Simulation summary

Task: estimate the r²SCAN result for Ga₅O₁₂Y₃ garnet.
Answer: cohesive energy per atom 5.85 eV atom⁻¹

Task: estimate the rVV10 result for CuIn₃K₂Se₆ [C2/c].
Answer: theoretical E_gap 0.45 eV

Task: estimate the rVV10 result for BiTaO4 [Pnna].
Answer: cell volume per atom 14.3 A^3/atom
In the lab, BiTaO4 (Pnna) shows a volume of 13.72 Å³/atom (diffraction).

Task: estimate the B3LYP result for Cs₂Ge₃Te₈Zn [P2₁2₁2₁] (remark: it relaxed far from the starting structure).
Answer: theoretical min. direct gap 1.78 eV
In experiments on it, the band gap is 1.07 eV (orthorhombic).

Task: estimate the r2SCAN+U result for Fe₅O₁₂Tb₃ [Ia3̄d].
Answer: elastic stiffness constant C33 274 GPa, elastic stiffness constant C44 76.1 GPa and elastic stiffness constant C66 76.1 GPa

Task: estimate the BLYP result for zinc blende BP.
Answer: lattice parameter along the a axis 4.596 Å
Experimentally, BP (F-43m) has a = 4.538 Å (sphalerite, 298 K, low-temperature form).

Q: What does revPBE+D3 give for AlV4S8 [F-43m]?
A: The net magnetization is 0.08 Bohr magnetons per atom.

Q: What does r²SCAN give for LuCoC2 [Amm2]?
A: The formation energy from the elements is -0.37 eV atom⁻¹.

Task: estimate the PET-MAD (a learned potential that was trained on r2SCAN), at its own relaxed structure and not DFT's result for A15 AuZr₃.
Answer: cell volume per atom 21.0 A^3/atom
When AuZr3 (Pm-3n) is measured, the volume is 20.64 Å³/atom (diffraction).

Task: estimate the revTPSS result for Ti2CS [P63/mmc].
Answer: cell volume per atom 12.3 A^3/atom
In experiments on it, the volume is 12.49 Å³/atom (diffraction).

Q: What does AM05 give for hexagonal B₂Hf?
A: The formation energy from the elements is -1.09 eV atom⁻¹.
Measurements on B2Hf (P6/mmm) find a formation enthalpy of -336.1 kJ/mol.

Task: estimate the r2SCAN0 result for rhombohedral Cl₃CsGe (on the r2SCAN+rVV10 structure).
Answer: theoretical E_gap 3.28 eV